1. SnPbAg2S2Se2 (C2): PET-MAD-S 1.6 (machine-learned potential) formation energy -0.40 eV/atom
2. RhPt3 (Pm-3m): PBEsol volume 14.6 Å³/atom
3. In4SSe3Te2 (R3m): r2SCAN density of states within about 0.2 eV of the Fermi level 0.158 states/eV per atom
4. moncheite (PtTe2), -0.8% biaxial strain in the (0001) plane: rev-vdW-DF2 volume 26.2 Å³/atom [measured: unstrained PtTe2 (P-3m1): volume = 24.43 Å³/atom (diffraction)]
5. LiO2Cl (Cmcm): PBEsol shear modulus (Hill average) 13.35 GPa, Young's modulus (Hill average) 33.95 GPa, Poisson's ratio (Hill average) 0.271, longitudinal speed of sound in a polycrystal 4.405 km/s, transverse speed of sound in a polycrystal 2.468 km/s
6. Ca2RuPt3 (R-3m): PBEsol transverse speed of sound in a polycrystal 2.437 km/s, elastic Debye temperature 309.5 K
7. Y2SiMoO8 (I-4), +1.2% biaxial strain in the (001) plane: r2SCAN lowest optical phonon at the zone centre (negative if imaginary) 101.6 cm⁻¹, mean electronic relative permittivity 4.297, long-wavelength refractive index (mean over directions) 2.073, birefringence (extraordinary less ordinary index) -0.089
8. ZnNaRbS2 (C2/c): rVV10 theoretical band gap 2.12 eV
9. BaPd2Sn (R-3m): WC (remark: doubtful: it includes the strain energy of another functional's geometry) formation energy -0.69 eV/atom
10. Y4N2O3 (C2/m): MACE-MPA-0 (machine-learned potential) formation energy -2.63 eV/atom
11. CdHg3Se4 (Pm-3m): mBEEF volume 23.6 Å³/atom
12. ScVO4 (C2/m): M05-2X theoretical smallest direct gap 7.367 eV [measured: ScVO4 (I41/amd): optical gap = 3.49 eV (77 K, lowest band of the luminescence excitation spectrum)]
13. RbLi2SbBr6 (R-3), +1.6% biaxial strain in the (0001) plane, other dimensions held: HSE06 theoretical band gap 3.66 eV
14. AgBa2P (R-3m): r2SCAN electron effective mass 0.34 m_e
15. half-Heusler ZnLiN, +1% uniaxial strain along [111]: SCAN volume 9.6 Å³/atom [measured: unstrained ZnLiN (F-43m): volume = 9.67 Å³/atom (diffraction)]
16. Pt4SiGe3 (Cm): PET-OMAD-S (machine-learned potential) formation energy -0.37 eV/atom
17. Sn2Ge3C (P3m1), +1.2% biaxial strain in the (10-10) plane: PBEsol (remark: without LO-TO splitting) highest zone-center phonon 570 cm-1
18. Sn3As2SeS5 (P1), -1% biaxial strain in the (010) plane: PBEsol longest distance from As to its first shell of neighbours 2.451 Å, strain normal to the (010) plane 1.379 %
19. V4Pt (R-3m): PBEsol formation energy -0.29 eV/atom
20. Mg2NaKP2 (P4mm): AM05 volume 23.2 Å³/atom
21. SnCd2Mg (P4/mmm), on the lattice of MgAg2Sn: BEEF-vdW (remark: without LO-TO splitting) highest zone-center phonon 219 cm-1
22. V4ZnAlC2 (P-6m2): PET-OMat-S (machine-learned potential) elastic constant C44 113.7 GPa, Poisson's ratio (Hill average) 0.220, longitudinal speed of sound in a polycrystal 7.325 km/s, transverse speed of sound in a polycrystal 4.389 km/s, elastic Debye temperature 631.0 K
23. NbKSe3 (Amm2): PBEsol theoretical band gap 0.00 eV
24. ordered Ta0.5Nb0.5As2 (Cm): GAM bulk modulus 107 GPa
25. AlCuS2 (P4_2/m): optPBE-vdW formation energy -0.85 eV/atom
26. ordered Sn0.5Ge0.5As (Cm): rVV10 bulk modulus 35 GPa
27. TaB (Cmcm): optB88-vdW (remark: without LO-TO splitting) highest zone-center phonon 560 cm-1
28. ordered Ba0.5Sr0.5Cl2 (R-3m): HSE12 theoretical band gap 7.04 eV
29. PtMo2Ti (F-43m): HSE06 density of states within about 0.2 eV of the Fermi level 1.193 states/eV per atom, mean Fermi velocity 2.778 10⁵ m/s
30. Ta2LiNaS4 (P-3m1), -1.5% biaxial strain in the (0001) plane: PBEsol volume 16.0 Å³/atom
31. ordered Mg0.5Zn0.5O (P4/nmm): LDA volume 9.3 Å³/atom
32. MoRu2TiN4 (P3m1): PBEsol volume 9.8 Å³/atom